First-principles data

Calculations on TiCrC2 (11-20) in R-3m (7.3 Å film) with GGA-PBEsol (remark: doubtful) yield a mean nearest-neighbour distance of 1.965 Å, a separation of the film's two opposite outermost atomic planes of 6.009 Å and a minimum nearest-neighbour distance of 1.851 Å.
With GGA-PBEsol, we obtain for Zn5S2Se2Te in Imm2 a θD from elastic constants of 284.9 K.
With HSEsol, we obtain for CoC2N2S2 in C2/m a magnetic moment per atom of 0.14 μB/atom.
Calculations on a two-dimensional structure of Bi2Sb2STeSe4 in Pm (2 layers) with PBE+D3(BJ) (remark: doubtful) yield an electron affinity of 5.31 eV.
Calculations on AuCdSn8 (010) in C222 (17.7 Å film) with DFT-LDA (remark: doubtful: it includes the strain energy of another functional's geometry) yield a surface energy γ of 0.60 J/m².
Calculations on Li3Sc in Pm-3m with r2SCAN meta-GGA yield an electronic density of states near the Fermi level (within about 0.4 eV) of 1.086 states/eV per atom, an arithmetic mean of the Voigt and Reuss shear moduli of 7.26 GPa, an isotropic Young's modulus in the Voigt–Reuss–Hill (VRH) scheme of 19.69 GPa and a Poisson's ratio from the Hill-averaged bulk and shear moduli of 0.355.
Calculations on SiC in I4/mmm (under +2% of biaxial strain in the (001) plane) with GGA-PBEsol (remark: doubtful) yield an electronic density of states near the Fermi level (within about 0.4 eV) of 0.136 states/eV per atom.
With GGA-PBEsol, we obtain for the (0001) surface of C40 NbSi2 in P6222 (6.6 Å film) a mean nearest-neighbour distance of 2.580 Å, a separation of the film's two opposite outermost atomic planes of 4.456 Å and a minimum nearest-neighbour distance of 2.553 Å.
With r2SCAN meta-GGA, we obtain for selenium at the chlorine position in zinc-blende CuCl in F-43m (1 in 16) a ΔE_sub of 0.68 eV.
With GGA-PBEsol, we obtain for SrIr2 in I41/amd (under -1% of biaxial strain in the (001) plane) a lattice parameter a of 5.354 Å and a unit-cell edge length c of 7.740 Å.
Calculations on vacancy-ordered double perovskite Cs2PtBr6 (110) in Fm-3m (11.3 Å film) with r2SCAN meta-GGA yield a surface energy γ of 0.13 J/m².
In the lab, RuO2 (P42/mnm) shows a = 4.51, c = 3.11 Å (tetragonal). With GGA-PBEsol, we obtain for rutile-type RuO2 a lattice parameter a of 4.468 Å and a unit-cell edge length c of 3.093 Å.
Calculations on Sc3InGa2N6 in Cm with r2SCAN meta-GGA yield a directional harmonic mean hole mass ⟨1/mh*⟩⁻¹ of 0.599 m_e.
Calculations on Fe2CoNi2 in I4/mmm with EAM (force field) yield an arithmetic mean of the Voigt and Reuss shear moduli of 55.92 GPa, an isotropic Young's modulus in the Voigt–Reuss–Hill (VRH) scheme of 149.2 GPa, a C11 of 262.7 GPa, a C12 of 50.42 GPa, a C13 of 136.8 GPa and a C33 of 173.9 GPa.
Calculations on Sn2PbGeSi4O16 in Cm with MACE-MPA-0 (machine-learned potential) yield a bulk modulus K of 193 GPa.
Calculations on a (010) film of ZrSi (about 10 Å thick, with Hf for the outermost Zr) with GGA-PBE yield a computed band-gap energy of 0.00 eV.
Calculations on SbAs (11-20) in R3m (4.0 Å film) with DFT-LDA yield a surface energy γ of 0.44 J/m².
When bulk ZrO2 (monoclinic, P21/c) is measured, the smallest direct gap is 5.3 eV (electron energy loss spectroscopy). With GGA-PBE, we obtain for the (100) surface of ZrO2 in Pca21 (5.3 Å film) a computed lowest direct bandgap of 3.770 eV.
Calculations on Zr2Nb3C2N3 in Cm with DFT-LDA (remark: doubtful: it includes the strain energy of another functional's geometry) yield an enthalpy of formation of -1.46 eV per atom.
With GGA-PBEsol, we obtain for a neutral zirconium vacancy in tetragonal ZrAl3 (32-atom cell) an electronic density of states near the Fermi level (within about 0.4 eV) of 0.307 states/eV per atom.
Calculations on vanadium at the rhenium position in Ti2ReRu in Fm-3m (1 in 8) with GGA-PBE yield an electronic density of states near the Fermi level (within about 0.4 eV) of 0.641 states/eV per atom, an electron spin polarization in an energy window around EF of 1.93 %, a total spin moment ms of the cell of 2.298 μ_B and a largest local spin magnetic moment μ_spin of 1.735 μ_B.
With r2SCAN meta-GGA, we obtain for ZrTi3N4 in Pm-3m a lattice parameter a of 4.349 Å.
With DFT-LDA, we obtain for a two-dimensional structure of CdI2-type PtSe2 (2 layers) an electron affinity of 4.91 eV.
With GGA-PBE, we obtain for Ti4Al3Si5 in Cm (remark: doubtful: it includes the strain energy of another functional's geometry) an enthalpy of formation of -0.49 eV per atom.